We ran PBEsol on VMnSi4 (space group C2/m) and found that its theoretical VBM–CBM gap is 0.00 eV.
When wurtzite CdS is calculated with RPBE, the theoretical VBM–CBM gap is 1.28 eV. In experiments on it, the band gap is 2.42 eV (wurtzite, at Γ).
We ran HSE06@PBE on CsH2PO4 (space group P21/m) and found that its theoretical VBM–CBM gap is 6.83 eV.
We ran PBEsol on ordered Al$_{0.75}$Ga$_{0.25}$P (space group No. 215) and found that its theoretical VBM–CBM gap is 1.54 eV.
When a (100)-oriented surface of GaTlTe$_2$ (space group No. 140) (film 12.5 angstroms in thickness) is calculated with HSE06@PBE, the theoretical VBM–CBM gap is 1.14 eV. Measurements on bulk GaTlTe2 (I4/mcm) find a band gap of 0.84 eV (thermal gap from electrical transport).
When 2H-MnBaO$_3$ (space group No. 194) is calculated with HSE06 (remark: not the ground state), the theoretical VBM–CBM gap is 2.73 eV.
We ran PBEsol on a (010)-oriented surface of TiGeSi (space group No. 43) (film 6.5 angstroms in thickness) and found that its theoretical VBM–CBM gap is 0.00 eV.
When a (010)-oriented surface of ordered Cd$_{0.75}$Hg$_{0.25}$Te (space group No. 8) (film 6.9 angstroms in thickness) is calculated with LDA, the theoretical VBM–CBM gap is 1.69 eV. In experiments on Cd0.75Hg0.25Te (alloy, F-43m), the optical gap is 1.15 eV (film, electrodeposited as x = 0.72, annealed at 300 C with Hg loss, optical absorption).
We ran WC on SnCs$_2$GeBr$_4$Cl$_2$ (space group No. 47) and found that its theoretical VBM–CBM gap is 0.00 eV.
We ran r²SCAN on Ga$_3$AlIn$_2$Y$_2$O$_{12}$ (space group No. 146) and found that its theoretical VBM–CBM gap is 3.31 eV.
When a (11$\bar{2}$0)-oriented surface of ordered In$_{0.6}$Al$_{0.4}$As (space group No. 160) (film 6.3 angstroms in thickness) is calculated with HSE03, the theoretical VBM–CBM gap is 0.88 eV.
We ran PBEsol on ordered ZnTe$_{0.25}$S$_{0.75}$ (space group No. 215) and found that its theoretical VBM–CBM gap is 1.35 eV.